First-principles data

Task: estimate the PBE+U result for KAgCoO₂ in P1̄.
Answer: formation energy -1.0 eV atom⁻¹

Task: estimate the PBE+D3(BJ) result for VMoSSe₃ in P3m1 (using the TaMoSSe₃ cell parameters).
Answer: net magnetization 0.2 μB/atom

Task: estimate the r2SCAN result for ordered Cd₀.₇₅Zn₀.₂₅Se in Pmc2₁.
Answer: formation energy -0.8 eV atom⁻¹

Q: What does PBEsol+D3(BJ) give for ZnGePAs in P3m1?
A: The formation energy is -0.1 eV atom⁻¹.

Q: What does LDA give for β-InSe in P63/mmc (-4.5% biaxial strain in the (0001) plane) (remark: without LO-TO splitting)?
A: The highest-frequency Γ mode without LO–TO splitting is 247 cm^-1.
In experiments on unstrained InSe (P63/mmc), the highest zone-centre phonon is 227 cm⁻¹ (micro-Raman at room temperature).

Task: estimate the HSE06 result for LaNbO₄ in P4̄m2.
Answer: calculated lowest direct bandgap 3.280 eV
As measured, LaNbO4 (C2/c) has an optical gap of 4.35 eV (from a fit that allows for excitons, at an unstated temperature, by diffuse reflectance, on a powder).

Q: What does PBEsol give for K₂ZrWO₆ in P4/mmm?
A: The cell parameter a is 4.021 Å, the length of lattice vector c is 8.152 Å, the ρ_calc is 5.661 g/cm3, the nearest-neighbor distance averaged over all atoms is 2.128 Å, the minimum first-shell distance around O is 1.868 Å and the distance from O to its farthest first-shell neighbor is 2.010 Å.

Task: estimate the PBE result for B11 TiAg (under biaxial strain of -0.75% in the (001) plane).
Answer: near-Fermi-level density of states (DOS, window half-width ≈ 0.2 eV) 0.513 states/eV per atom, E_strained − E_unstrained 1.186 meV/atom and half-trace of the in-plane stress tensor (compression negative) -1.089 GPa

Task: estimate the PBEsol result for NbZrO4 in P-4m2 (+1.2% biaxial strain in the (001) plane).
Answer: cell parameter a 3.601 Å, length of lattice vector c 5.030 Å, ρ_calc 6.316 g/cm3, nearest-neighbor distance averaged over all atoms 2.070 Å, minimum first-shell distance around Zr 2.086 Å and distance from Zr to its farthest first-shell neighbor 2.086 Å

Task: estimate the PBEsol result for CuGaPCl in R3m (ε_[0001] = +1.5%, uniaxial).
Answer: calculated energy gap 1.2 eV

Task: estimate the GFN1-xTB (tight binding) result for B₅P₃As₂ in Imm2.
Answer: calculated energy gap 1.7 eV

Task: estimate the revPBE result for ordered CrHf₀.₅Ti₀.₅N₂ in P2/m (remark: doubtful).
Answer: net magnetization 0.5 μB/atom